First-principles data

Within DFT (r2SCAN), Zr2ZnN (space group Cmcm) is found to have a lowest optical phonon at the zone centre (negative if imaginary) of 108.3 cm⁻¹.
TaIrNiZn (space group I-4m2, no. 119) was studied in DFT (PBEsol) (remark: doubtful), where its Drude plasma energy (along c) equals 1.311 eV.
Li3NbO4 (space group I4/mmm, no. 139) (-1.5% biaxial strain in the (110) plane) was studied in DFT (r2SCAN) (remark: without LO-TO splitting), where its highest zone-center phonon equals 703 cm-1.
TiNbC2 (space group Pmm2, no. 25) was studied in DFT-LDA, where its density of states within about 0.2 eV of the Fermi level equals 0.822 states/eV per atom and its mean Fermi velocity equals 2.740 10⁵ m/s.
MgHfPtPd (space group F-43m, no. 216) was studied in DFT (PBEsol), where its elastic constant C44 equals 68.99 GPa, its Drude plasma energy (mean over directions) equals 5.708 eV, its resistivity times mean free path, ρλ (mean over directions) equals 9.696 10⁻¹⁶ Ω m², its Poisson's ratio (Hill average) equals 0.372, its longitudinal speed of sound in a polycrystal equals 4.152 km/s and its transverse speed of sound in a polycrystal equals 1.876 km/s.
CaMg7SeSTe6 (space group Pm, no. 6) was studied in DFT (PBEsol), where its volume equals 31.8 Å³/atom.
Zn6S5Se (space group Pmm2, no. 25) was studied in hybrid DFT (HSE06), where its computed band gap equals 2.91 eV.
Within DFT (r2SCAN), AgAl7 (space group Fm-3m, no. 225) is found to have a resistivity at 300 K of 7.1 μΩ cm.
PbAg2S2 (space group P-3m1, no. 164) was studied in DFT-LDA, where its shear modulus (Hill average) equals 22.98 GPa, its Young's modulus (Hill average) equals 62.83 GPa, its elastic constant C11 equals 109.9 GPa, its elastic constant C12 equals 65.40 GPa, its elastic constant C13 equals 62.71 GPa and its elastic constant C33 equals 108.2 GPa.
Within DFT (PBEsol), Au3Ag3Al2 (space group P-62m, no. 189) is found to have a density of states within about 0.2 eV of the Fermi level of 0.243 states/eV per atom.
Y4AsP2Se (space group P2/m, no. 10) was studied in DFT (PBEsol), where its computed band gap equals 0.00 eV.
Within HISS, Y2IrSi (space group Amm2) (+2% uniaxial strain along [001]) is found to have a volume of 22.1 Å³/atom.
TiMoRu2 (space group Cmcm, no. 63) was studied in DFT (PBEsol), where its lowest optical phonon at the zone centre (negative if imaginary) equals 121.2 cm⁻¹.
Within PET-MAD-S 1.6+D3(BJ) (machine-learned potential), HfTiS4 (space group P-3m1, no. 164) (+3.6% biaxial strain in the (0001) plane) is found to have a volume of 21.9 Å³/atom.
Within PET-MAD-S 1.6 (machine-learned potential), MgHfN2 (space group I41/amd, no. 141) is found to have a volume of 11.1 Å³/atom.
Within AM05, IrRh3 (space group Pm-3m, no. 221) is found to have a density of states within about 0.2 eV of the Fermi level of 1.220 states/eV per atom and a mean Fermi velocity of 5.043 10⁵ m/s.
Na2MoOF5 (space group I4mm, no. 107) was studied in DFT (PBEsol), where its largest spin moment on one atom equals 0.506 μB.
Within hybrid DFT (HSE06), BaSrPtCl (space group P21/m) is found to have a computed band gap of 0.00 eV.
When Na3InP2 (P21/c) is measured, the band gap is 1.37 eV (powder, UV-Vis reflectance). Na3InP2 (space group Ibam, no. 72) was studied in hybrid DFT (HSE06), where its computed band gap equals 1.52 eV.
KCa2InI6 (space group R3, no. 146) was studied in PET-MAD-S 1.6 (machine-learned potential), where its bulk modulus equals 16 GPa.
In5Al2As4P3 (space group R3m, no. 160) (+4.5% shear strain between [1-100] and [0001]) was studied in PET-MAD-S 1.6 (machine-learned potential) (remark: without LO-TO splitting), where its highest zone-center phonon equals 429 cm-1.
In the lab, HfS2 (P-3m1) shows a band gap of 2.0 eV (indirect). HfS2 (space group Fd-3m, no. 227) was studied in hybrid DFT (HSE06), where its computed band gap equals 1.42 eV.
CsNaSe (space group P42/mmc, no. 131) was studied in DFT (PBEsol), where its density equals 3.289 g/cm³, its mean distance to the nearest neighbour equals 3.377 Å, its lattice constant a equals 5.551 Å, its lattice constant c equals 7.696 Å and its mean distance from the Na site to its 4 nearest neighbours equals 3.377 Å.
Ge2C (space group I-4m2) was studied in DFT-LDA, where its density of states within about 0.4 eV of the Fermi level equals 0.090 states/eV per atom.
When unstrained BP (F-43m) is measured, the band gap is 2.1 eV. zincblende BP (-2% uniaxial strain along [110]) was studied in hybrid DFT (HSE06), where its computed band gap equals 1.78 eV.
Within HISS, L12-ordered Pt3Ni (remark: doubtful; without LO-TO splitting) is found to have a highest zone-center phonon of 209 cm-1.
Within DFT (PBEsol), PbGeSn2S3Se (space group Pm, no. 6) is found to have a lattice constant a of 7.090 Å, a lattice constant b of 4.030 Å, a lattice constant c of 7.159 Å, a density of 5.921 g/cm³, a mean distance to the nearest neighbour of 2.705 Å and a β of the conventional cell of 108.3 °.
beta-V2N (space group P-31m) was studied in PET-OMat-S (machine-learned potential), where its volume equals 10.6 Å³/atom.
Within r2SCAN+SOC, CaPdRhP2 (space group I-4m2) is found to have a volume of 16.0 Å³/atom.
Within hybrid DFT (HSE06), AlInGa2P3As (space group Cm, no. 8) is found to have a computed smallest direct gap of 2.069 eV.
CaSbO2Cl (space group P21/m, no. 11) was studied in SevenNet-0 (machine-learned potential), where its shear modulus (Hill average) equals 17.96 GPa, its Young's modulus (Hill average) equals 47.22 GPa, its Poisson's ratio (Hill average) equals 0.314, its longitudinal speed of sound in a polycrystal equals 4.142 km/s, its transverse speed of sound in a polycrystal equals 2.155 km/s and its elastic Debye temperature equals 265.9 K.
Ba2AuO2Br (space group R-3m) was studied in DFT (r2SCAN) (remark: without LO-TO splitting), where its highest zone-center phonon equals 586 cm-1.